First-principles data

Pb$_3$S$_2$Se (space group I4/mmm) by PBEsol → Voigt–Reuss–Hill shear modulus 30.92 GPa, E$_{VRH}$ 78.63 GPa, elastic stiffness c11 96.84 GPa, elastic stiffness c12 61.07 GPa, elastic stiffness c13 13.99 GPa, elastic stiffness c33 144.8 GPa
Pt$_2$LiAg$_3$H$_4$ (space group C2) by PET-OMat-S (machine-learned potential) → Voigt–Reuss–Hill shear modulus 18.01 GPa, E$_{VRH}$ 50.21 GPa, max. Γ phonon freq. (computed cell) 1920 cm-1, Poisson's ratio ν$_H$ in the Hill approximation 0.394, longitudinal acoustic velocity (polycrystalline average) 3.169 km s⁻¹, aggregate shear-wave velocity V$_S$ 1.326 km s⁻¹
MgBe$_3$O$_4$ (space group P3m1) by SevenNet-l3i5 (machine-learned potential) → Voigt–Reuss–Hill shear modulus 71.07 GPa, E$_{VRH}$ 187.2 GPa, elastic stiffness c11 288.5 GPa, elastic stiffness c12 106.7 GPa, elastic stiffness c13 88.76 GPa, elastic stiffness c33 405.1 GPa
CdO (space group F-43m) by SevenNet-l3i5 (machine-learned potential) → Voigt–Reuss–Hill shear modulus 19.83 GPa, E$_{VRH}$ 55.80 GPa, elastic stiffness c11 112.0 GPa, elastic stiffness c12 94.11 GPa, elastic stiffness c44 33.51 GPa, Poisson's ratio ν$_H$ in the Hill approximation 0.407
Si$_9$Ge$_3$N$_{16}$ (space group P1) by PET-OMat-S (machine-learned potential) → Voigt–Reuss–Hill shear modulus 119.0 GPa, E$_{VRH}$ 298.4 GPa, max. Γ phonon freq. (computed cell) 996.3 cm-1, enthalpy of mixing ΔH$_{mix}$ from the P31c end members Ge$_3$N$_4$ and Si$_3$N$_4$ 3.681 meV/atom, Poisson's ratio ν$_H$ in the Hill approximation 0.253, longitudinal acoustic velocity (polycrystalline average) 9.883 km s⁻¹
Ga$_4$AlSb$_5$ (space group R3m) by PET-OMAD-S+D3(BJ) (machine-learned potential) → Voigt–Reuss–Hill shear modulus 26.48 GPa, E$_{VRH}$ 68.22 GPa, elastic stiffness c11 95.00 GPa, elastic stiffness c12 36.01 GPa, elastic stiffness c13 29.77 GPa, elastic stiffness c33 101.6 GPa
CdZnO$_2$ (space group P$\bar{4}$m2) by SevenNet-0 (machine-learned potential) → Voigt–Reuss–Hill shear modulus 27.59 GPa, E$_{VRH}$ 76.52 GPa, elastic stiffness c11 162.0 GPa, elastic stiffness c12 68.41 GPa, elastic stiffness c13 104.0 GPa, elastic stiffness c33 138.1 GPa
Sn$_2$Ge$_3$CSi$_4$ (space group Cm) by MACE-MPA-0 (machine-learned potential) → Voigt–Reuss–Hill shear modulus 28.68 GPa, E$_{VRH}$ 75.38 GPa, max. Γ phonon freq. (computed cell) 466.1 cm-1, Poisson's ratio ν$_H$ in the Hill approximation 0.314, empirically predicted hardness H$_V$ 4.330 GPa, longitudinal acoustic velocity (polycrystalline average) 4.838 km s⁻¹
ZnCdS$_2$ (space group P$\bar{4}$m2) by PBE → Voigt–Reuss–Hill shear modulus 23.86 GPa, E$_{VRH}$ 63.36 GPa, enthalpy of mixing ΔH$_{mix}$ from the F$\bar{4}$3m end members ZnS and CdS 16.91 meV/atom, Poisson's ratio ν$_H$ in the Hill approximation 0.328, longitudinal acoustic velocity (polycrystalline average) 4.615 km s⁻¹, aggregate shear-wave velocity V$_S$ 2.336 km s⁻¹
Cd$_3$HgZn$_2$Te$_6$ (space group P1) by Stillinger-Weber (force field) → Voigt–Reuss–Hill shear modulus 19.16 GPa, E$_{VRH}$ 50.45 GPa, max. Γ phonon freq. (computed cell) 260.2 cm-1, enthalpy of mixing ΔH$_{mix}$ from the Cc end members Cd$_2$ZnTe$_3$ and Hg$_2$ZnTe$_3$ -0.052 meV/atom, Poisson's ratio ν$_H$ in the Hill approximation 0.317, longitudinal acoustic velocity (polycrystalline average) 3.392 km s⁻¹
Au$_2$CuSn$_3$ (space group P$\bar{3}$m1) by SevenNet-0 (machine-learned potential) → Voigt–Reuss–Hill shear modulus 11.98 GPa, E$_{VRH}$ 34.06 GPa, elastic stiffness c11 84.92 GPa, elastic stiffness c12 69.57 GPa, elastic stiffness c13 61.71 GPa, elastic stiffness c33 97.10 GPa
VCrSe$_2$ (space group P$\bar{3}$m1) by SevenNet-0 (machine-learned potential) (remark: not the ground state) → Voigt–Reuss–Hill shear modulus 31.68 GPa, E$_{VRH}$ 73.45 GPa, elastic stiffness c11 62.98 GPa, elastic stiffness c12 19.15 GPa, elastic stiffness c13 18.16 GPa, elastic stiffness c33 89.66 GPa
PtNiAl$_2$ (space group I4/mmm) by SevenNet-0 (machine-learned potential) → Voigt–Reuss–Hill shear modulus 22.27 GPa, E$_{VRH}$ 63.85 GPa, elastic stiffness c11 202.5 GPa, elastic stiffness c12 125.7 GPa, elastic stiffness c13 152.6 GPa, elastic stiffness c33 170.2 GPa
Sn3SiO8 (space group Immm) by rigid-ion Morse (force field) → Voigt–Reuss–Hill shear modulus 114.5 GPa, E$_{VRH}$ 294.0 GPa, max. Γ phonon freq. (computed cell) 931.7 cm-1, enthalpy of mixing ΔH$_{mix}$ from the P42/mnm end members SnO$_2$ and SiO$_2$ 75.82 meV/atom, Poisson's ratio ν$_H$ in the Hill approximation 0.283, longitudinal acoustic velocity (polycrystalline average) 7.688 km s⁻¹
NaAg$_3$Li$_4$S$_4$ (space group P$\bar{4}$3m) by PET-OMAD-S (machine-learned potential) → Voigt–Reuss–Hill shear modulus 16.95 GPa, E$_{VRH}$ 45.80 GPa, max. Γ phonon freq. (computed cell) 330.6 cm-1, enthalpy of mixing ΔH$_{mix}$ from the F$\bar{4}$3m end members NaLiS and AgLiS 3.965 meV/atom, Poisson's ratio ν$_H$ in the Hill approximation 0.351, longitudinal acoustic velocity (polycrystalline average) 4.324 km s⁻¹
Cd$_3$ZnTe$_3$Se (space group R3m) by PET-OMAD-S (machine-learned potential) → Voigt–Reuss–Hill shear modulus 15.71 GPa, E$_{VRH}$ 42.13 GPa, max. Γ phonon freq. (computed cell) 182.4 cm-1, enthalpy of mixing ΔH$_{mix}$ from the P$\bar{4}$3m end members Cd$_3$ZnTe$_4$ and Cd$_3$ZnSe$_4$ 11.21 meV/atom, Poisson's ratio ν$_H$ in the Hill approximation 0.341, longitudinal acoustic velocity (polycrystalline average) 3.354 km s⁻¹
Sc$_2$InAlN$_4$ (space group Cm) by MACE-MPA-0+D3(BJ) (machine-learned potential) → Voigt–Reuss–Hill shear modulus 134.7 GPa, E$_{VRH}$ 335.1 GPa, Poisson's ratio ν$_H$ in the Hill approximation 0.244
Ru$_6$Ga$_5$Al (space group Pmmm) by PET-OMat-S (machine-learned potential) → Voigt–Reuss–Hill shear modulus 84.71 GPa, E$_{VRH}$ 222.0 GPa
La$_2$ScAlO$_6$ (space group R$\bar{3}$) by MACE-MPA-0 (machine-learned potential) → Voigt–Reuss–Hill shear modulus 69.46 GPa, E$_{VRH}$ 183.9 GPa, max. Γ phonon freq. (computed cell) 677.9 cm-1
Li4SiO4 (space group Cmcm) by rigid-ion Morse (force field) → Voigt–Reuss–Hill shear modulus 44.26 GPa, E$_{VRH}$ 118.2 GPa, max. Γ phonon freq. (computed cell) 911.6 cm-1, Poisson's ratio ν$_H$ in the Hill approximation 0.336, longitudinal acoustic velocity (polycrystalline average) 8.647 km s⁻¹, aggregate shear-wave velocity V$_S$ 4.298 km s⁻¹ [lab value: Li4SiO4 (P21/m): Young's modulus 138 GPa (ceramic), Poisson's ratio 0.24 (polycrystal, 293 K, 10% porosity)]
ZnTiAs$_2$S$_8$ (space group C2) by MACE-MPA-0+D3(BJ) (machine-learned potential) → Voigt–Reuss–Hill shear modulus 14.33 GPa, E$_{VRH}$ 36.86 GPa, Poisson's ratio ν$_H$ in the Hill approximation 0.286
TiMoN$_2$ (space group P$\bar{6}$m2) by PET-OMAD-S (machine-learned potential) → Voigt–Reuss–Hill shear modulus 159.8 GPa, E$_{VRH}$ 406.2 GPa, elastic stiffness c11 505.6 GPa, elastic stiffness c12 193.1 GPa, elastic stiffness c13 183.0 GPa, elastic stiffness c33 527.9 GPa
InAlO$_3$ (space group Cm) by MACE-MPA-0 (machine-learned potential) → Voigt–Reuss–Hill shear modulus 39.03 GPa, E$_{VRH}$ 102.1 GPa, max. Γ phonon freq. (computed cell) 690.5 cm-1, Poisson's ratio ν$_H$ in the Hill approximation 0.308, longitudinal acoustic velocity (polycrystalline average) 5.133 km s⁻¹, aggregate shear-wave velocity V$_S$ 2.702 km s⁻¹
SnPtS$_2$Se$_2$ (space group Pm) by SevenNet-l3i5+D3(BJ) (machine-learned potential) → Voigt–Reuss–Hill shear modulus 21.76 GPa, E$_{VRH}$ 56.10 GPa, Poisson's ratio ν$_H$ in the Hill approximation 0.289
HfTiSi$_4$ (space group F222) by MACE-MPA-0 (machine-learned potential) → Voigt–Reuss–Hill shear modulus 94.67 GPa, E$_{VRH}$ 235.6 GPa
Co$_6$NiRuSi$_{16}$ (space group Fm$\bar{3}$m) by GFN1-xTB (tight binding) → Voigt–Reuss–Hill shear modulus 31.94 GPa, E$_{VRH}$ 89.46 GPa, max. Γ phonon freq. (computed cell) 386.1 cm-1, enthalpy of mixing ΔH$_{mix}$ from the Pm$\bar{3}$m end members Co$_3$NiSi$_8$ and Co$_3$RuSi$_8$ -0.119 meV/atom
AlIn$_3$Ga$_4$Sb$_8$ (space group Cm) by MACE-MPA-0 (machine-learned potential) → Voigt–Reuss–Hill shear modulus 22.56 GPa, E$_{VRH}$ 58.07 GPa, max. Γ phonon freq. (computed cell) 288.8 cm-1, enthalpy of mixing ΔH$_{mix}$ from the Cm end members InGaSb$_2$ and AlGaSb$_2$ 4.481 meV/atom
AlGaSb$_2$ (space group P$\bar{4}$m2) by PET-OMAD-S (machine-learned potential) → Voigt–Reuss–Hill shear modulus 27.84 GPa, E$_{VRH}$ 69.94 GPa, enthalpy of mixing ΔH$_{mix}$ from the F$\bar{4}$3m end members GaSb and AlSb 3.818 meV/atom, Poisson's ratio ν$_H$ in the Hill approximation 0.256, longitudinal acoustic velocity (polycrystalline average) 4.164 km s⁻¹, aggregate shear-wave velocity V$_S$ 2.384 km s⁻¹
Co$_5$Cu (space group P$\bar{6}$2m) by EAM (force field) → Voigt–Reuss–Hill shear modulus 65.62 GPa, E$_{VRH}$ 175.3 GPa, elastic stiffness c11 259.0 GPa, elastic stiffness c12 149.3 GPa, elastic stiffness c13 112.1 GPa, elastic stiffness c33 335.4 GPa
GeSi$_5$ (space group C2/m) by PBE → Voigt–Reuss–Hill shear modulus 60.03 GPa, E$_{VRH}$ 145.4 GPa, Poisson's ratio ν$_H$ in the Hill approximation 0.211, empirically predicted hardness H$_V$ 9.064 GPa, longitudinal acoustic velocity (polycrystalline average) 7.632 km s⁻¹, aggregate shear-wave velocity V$_S$ 4.617 km s⁻¹
zinc-blende GaSb by PBE+D3(BJ) (remark: doubtful: the k-mesh, or the interpolation on it, may be too coarse) → Voigt–Reuss–Hill shear modulus 18.26 GPa, E$_{VRH}$ 48.66 GPa, elastic stiffness c11 69.79 GPa, elastic stiffness c12 37.59 GPa, elastic stiffness c44 19.87 GPa, Poisson's ratio ν$_H$ in the Hill approximation 0.332 [lab value: shear modulus 35.4 GPa (zincblende, isotropic polycrystal average), Young's modulus 88 GPa (zincblende, isotropic polycrystal average), C11 88.34 GPa (single crystal, 300 K), C12 40.2 GPa (300 K), C44 43.22 GPa (zinc blende, single crystal, 296 K, ultrasound), Poisson's ratio 0.31 (zincblende)]
Pb$_2$SSe (space group Pmn2$_1$) by PET-OMAD-S (machine-learned potential) (remark: doubtful) → Voigt–Reuss–Hill shear modulus 23.23 GPa, E$_{VRH}$ 60.35 GPa, Poisson's ratio ν$_H$ in the Hill approximation 0.299, longitudinal acoustic velocity (polycrystalline average) 3.173 km s⁻¹, aggregate shear-wave velocity V$_S$ 1.699 km s⁻¹, Debye temperature Θ$_D$ from the average sound velocity 188.1 K